Simulation summary

Li2FeNiO4 (space group I-4m2), neutral Li vacancy (site 1 of 2), 32-atom cell by PBE => maximum local spin moment 2.719 μ_B
tetragonal ordered Rb<sub>0.5</sub>K<sub>0.5</sub>Cl (space group P4/mmm), (110) surface plane, 12.5 Å slab by LDA => mean nearest-neighbor separation 3.065 Å, film thickness measured between the outermost atomic centers 9.531 Å, shortest interatomic distance 3.014 Å
monoclinic HfSnS<sub>4</sub> (space group P2<sub>1</sub>) by PBEsol => hole eff. mass (directional harmonic avg.) 1.129 m0, arithmetic mean of the Voigt and Reuss shear moduli 29.71 GPa, polycrystalline Young's modulus (Hill) 79.39 GPa, Poisson's ratio from the Hill-averaged bulk and shear moduli 0.336, isotropic aggregate V<sub>P</sub> 4.650 km/s
anosovite-type Ta<sub>3</sub>N<sub>5</sub>, (001) surface plane, 10.2 Å slab by PBEsol => valence band maximum below the vacuum level 4.77 eV; vs expt.: Ta3N5 (orthorhombic, Cmcm): ionisation energy = 6.2 eV (nanostructure, UPS)
monoclinic ordered In<sub>0.5</sub>Ga<sub>0.5</sub>AlO<sub>3</sub> (space group Cm), neutral In on the Al site (6-fold site), 30 atoms per supercell, pure elements as reference by MACE-MPA-0 (machine-learned potential) => energy of formation 3.32 eV
Zr2Fe (space group I4/mcm), neutral Fe vacancy, 24-atom cell, Fe-rich by LDA (remark: doubtful: it includes the strain energy of another functional's geometry) => energy of formation 1.83 eV
MgNiH2 (space group P4/mmm), neutral H vacancy, under +1% of biaxial strain in the (001) plane (on the ordered crystal's own axes), 32-atom cell, from the pure elements by MACE-MPA-0 (machine-learned potential) => energy of formation 0.18 eV
tetragonal ordered Hf<sub>0.5</sub>Zr<sub>0.25</sub>Ti<sub>0.25</sub>O<sub>2</sub> (space group I-4), neutral Ti on the Hf site (4-fold site), 24 atoms per supercell, pure elements as reference by PBE (remark: doubtful) => energy of formation 1.59 eV
alpha-PbF2 (space group Pnma), (010) surface, 3.9 Å film by PBEsol => valence band maximum below the vacuum level 6.84 eV
monoclinic Ag<sub>2</sub>CO<sub>3</sub> by PBEsol (remark: doubtful) => hole eff. mass (directional harmonic avg.) 1.064 m0
monoclinic ordered RuNiSn<sub>0.5</sub>Ge<sub>0.5</sub>Si (space group Pm) by PBE => D<sub>calc</sub> 7.997 g cm⁻³, mean nearest-neighbor separation 2.408 Å, a 5.619 Å, lattice parameter b 3.196 Å, c-axis length 6.556 Å, conventional-cell β 90.22 deg
monoclinic MgV<sub>2</sub>O<sub>6</sub> (space group C2/m), (010) surface plane, 5.2 Å slab by r2SCAN => valence band maximum below the vacuum level 8.02 eV